Q: What does AM05 give for A15 Cr$_{3}$Pt (starting from the Pm-3n structure)?
A: The near-Fermi-level density of states (DOS, window half-width ≈ 0.2 eV) is 1.500 states/eV per atom.

When unstrained GaAs (sphalerite, F-43m) is measured, the band gap is 1.43 eV (at Γ).
Q: What does PBE give for zinc-blende GaAs (F$\bar{4}$3m) (+4.5% uniaxial strain parallel to [110]) (remark: doubtful: the gap is so narrow that the bands may be crossed or inverted)?
A: The theoretical lowest direct band-gap energy E$_{dir}$ is 0.113 eV.

Q: What does Stillinger-Weber (force field) give for HgZnSe2 (P3m1)?
A: The lowest q = 0 optical phonon frequency ν$_{opt}$ (minus sign if imaginary) is 15.18 cm^-1.

Task: estimate the PBEsol result for rhombohedral MgSnAs$_{2}$ (R3m) (-1.5% uniaxial strain parallel to [0001]).
Answer: lattice parameter a 4.300 Å, cell length c 20.45 Å, ρ 4.454 g/cm^3, mean nearest-neighbour distance 2.571 Å, minimum first-shell coordination distance d$_{min}$ of Sn 2.536 Å and first-shell Sn bond distance (max.) 2.718 Å

Q: What does PBE+U give for orthorhombic TbGdOs$_{2}$Sn$_{4}$ (Immm)?
A: The lattice parameter a is 4.517 Å, the unit-cell parameter b is 9.799 Å and the cell length c is 17.12 Å.

Q: What does PBE+D3(BJ) give for trigonal CuInI$_{4}$ (P$\bar{3}$m1)?
A: The lattice parameter a is 4.084 Å, the cell length c is 26.08 Å, the ρ is 6.045 g/cm^3 and the mean nearest-neighbour distance is 2.931 Å.

Task: estimate the PET-OMat-S (machine-learned potential) result for hexagonal MoNi (P$\bar{6}$m2) (remark: without LO-TO splitting).
Answer: maximum zone-center phonon frequency (no LO-TO splitting) 246 cm^-1

Q: What does LDA give for tetragonal TaVO$_{5}$ (I4mm) (remark: doubtful: it includes the strain energy of another functional's geometry)?
A: The formation energy from the elements is -2.66 eV atom⁻¹.

Task: estimate the PBEsol result for tetragonal Y$_{2}$CoSn$_{8}$ (P4/mmm).
Answer: near-Fermi-level density of states (DOS, window half-width ≈ 0.4 eV) 0.545 states/eV per atom

As measured, NiMn (Pm-3m) has a volume of 13.23 Å³/atom (diffraction).
Q: What does PBEsol give for B2 NiMn?
A: The cell volume per atom is 11.9 A^3/atom.

Task: estimate the PBE result for monoclinic Ta$_{3}$Hf$_{2}$MnSb$_{2}$ (Pm).
Answer: lattice parameter a 5.218 Å, unit-cell parameter b 5.365 Å, cell length c 5.385 Å, ρ 13.20 g/cm^3, mean nearest-neighbour distance 2.709 Å and β (conventional cell) 90.16 degrees

Task: estimate the PBE+D3(BJ) result for monoclinic CaCdI$_{4}$ (C2/m).
Answer: cell volume per atom 37.5 A^3/atom

Task: estimate the PBEsol result for In2GaAs3 (I-4m2) (+2.4% biaxial strain in the (001) plane, other dimensions held).
Answer: ΔE vs. the undeformed cell 11.44 meV/atom and mean in-plane stress σ$_{∥}$ (positive = tensile) 2.801 GPa

In the lab, unstrained AlN (wurtzite, P63mc) shows a band gap of 6.2 eV (298 K).
Task: estimate the r2SCAN0 result for wurtzite AlN (using the GaN cell parameters).
Answer: theoretical VBM–CBM gap 5.64 eV

Q: What does PBE give for monoclinic PtNiGeSi (Pm) (-1% (010) biaxial strain)?
A: The near-Fermi-level density of states (DOS, window half-width ≈ 0.2 eV) is 0.355 states/eV per atom, the ΔE vs. the undeformed cell is 1.691 meV/atom and the mean in-plane stress σ$_{∥}$ (positive = tensile) is -1.922 GPa.

Task: estimate the HSE06@PBE result for a freestanding sheet of HfSSe (+1% in-plane biaxial strain).
Answer: E$_{vac}$ − E$_{CBM}$ 4.62 eV

Q: What does PBEsol give for TeSe5 (P1) (-3% uniaxial strain along [001]) (remark: doubtful)?
A: The static dielectric constant ε$_{0}$ is 38.2.

Task: estimate the PBEsol result for cubic PtAg$_{3}$ (Pm$\bar{3}$m) (remark: doubtful).
Answer: ν$_{VRH}$ 0.378 and isotropic aggregate V$_{P}$ 3.937 km s⁻¹

Q: What does PET-OMat-S (machine-learned potential) give for rhombohedral Ta$_{4}$Nb$_{3}$C$_{7}$ (R$\bar{3}$m) (-1% (0001) biaxial strain)?
A: The cell volume per atom is 11.2 A^3/atom.

Task: estimate the MACE-MPA-0 (machine-learned potential) result for CsCl-type LiAg (Pm-3m).
Answer: compression modulus 40 GPa

As measured, LiF (Fm-3m) has a band gap of 13.6 eV (NaCl structure).
Task: estimate the HSE06@PBE result for rock-salt LiF.
Answer: theoretical lowest direct band-gap energy E$_{dir}$ 12.16 eV

Task: estimate the revPBE result for tetragonal BaNi$_{2}$P$_{2}$ (I4/mmm).
Answer: cell volume per atom 19.0 A^3/atom

Q: What does PBE give for orthorhombic Na$_{2}$Bi$_{2}$S$_{3}$Se (Imm2) (uniaxial [001] strain of +1.6%, laterally clamped)?
A: The ΔE vs. the undeformed cell is 0.790 meV/atom and the uniaxial tensile stress (negative in compression) is 0.709 GPa.

Task: estimate the PBE result for tetragonal LaB$_{2}$C$_{2}$ (P4/mbm) (+2% (001) biaxial strain).
Answer: near-Fermi-level density of states (DOS, window half-width ≈ 0.2 eV) 0.213 states/eV per atom, ΔE vs. the undeformed cell 15.63 meV/atom and mean in-plane stress σ$_{∥}$ (positive = tensile) 10.54 GPa

Q: What does LDA give for hexagonal HfMoN$_{2}$ (P$\bar{6}$m2)?
A: The near-Fermi-level density of states (DOS, window half-width ≈ 0.2 eV) is 0.647 states/eV per atom.

In experiments on SnO2 (P42/mnm), the volume is 11.91 Å³/atom (diffraction).
Q: What does rigid-ion Morse (force field) give for anatase-type SnO$_{2}$?
A: The cell volume per atom is 13.2 A^3/atom.

Q: What does PBE give for PtMn3 (Pm-3m) (remark: doubtful)?
A: The average Fermi velocity is 3.481 10⁵ m/s.

Task: estimate the r2SCAN result for orthorhombic MgHf$_{2}$Nb (Pmm2).
Answer: formation energy from the elements 0.18 eV atom⁻¹

Task: estimate the PBE result for trigonal Cu$_{2}$InGaO$_{4}$ (P$\bar{3}$m1) (remark: doubtful).
Answer: hole conductivity effective mass (directional harmonic mean) 3.074 m_0

Q: What does AM05 give for hexagonal AuZn (P6$_{3}$/mmc)?
A: The near-Fermi-level density of states (DOS, window half-width ≈ 0.2 eV) is 0.259 states/eV per atom.

Task: estimate the PBEsol result for monoclinic Cu$_{2}$GeTe$_{3}$ (Cc).
Answer: cell volume per atom 26.2 A^3/atom

Q: What does r2SCAN give for hexagonal WSi$_{2}$ (remark: doubtful: the gap is so narrow that the bands may be crossed or inverted)?
A: The theoretical lowest direct band-gap energy E$_{dir}$ is 0.675 eV.